Q: What does r2SCAN give for 2H delafossite CuYO2 (under uniaxial strain of +1.6% in the [0001] direction)?
A: The volume is 15.4 Å³ per atom.

Q: What does r²SCAN+rVV10 give for VIr3 (Pm-3m)?
A: The volume is 13.8 Å³ per atom.
Experimentally, it has a volume of 13.85 Å³/atom (diffraction).

Task: estimate the PET-OMat-S (machine-learned potential) result for Hg4Se2STe (Pm).
Answer: volume 31.3 Å³ per atom

Task: estimate the SCAN+rVV10 result for Au2B (#58).
Answer: volume 15.0 Å³ per atom

Q: What does PBEsol give for Cu2Hg2CdTe5 (#160)?
A: The volume is 29.8 Å³ per atom.

Q: What does PET-OMat-S (machine-learned potential) give for Al2Ga3P5 (#119)?
A: The volume is 20.9 Å³ per atom.

Q: What does vdW-DF3-opt2 give for In5Cd (#123)?
A: The volume is 25.8 Å³ per atom.

Task: estimate the r2SCAN result for Cu2BaGeS4 (#152) (external pressure of 2 GPa).
Answer: volume 21.0 Å³ per atom
Experiment gives Cu2BaGeS4 (P31) at ambient pressure a volume of 21.65 Å³/atom (diffraction).

Q: What does r2SCAN give for Y2NBi (P4/nmm)?
A: The volume is 23.4 Å³ per atom.

Q: What does r2SCAN give for VMoSi4C6 (P3m1)?
A: The volume is 11.0 Å³ per atom.

Q: What does PBEsol give for Y2Ni2Si (Immm)?
A: The volume is 17.3 Å³ per atom.

Q: What does r2SCAN give for Pt9NiMn2 (#164) (under biaxial strain of +1.6% in the (0001) plane)?
A: The volume is 15.0 Å³ per atom.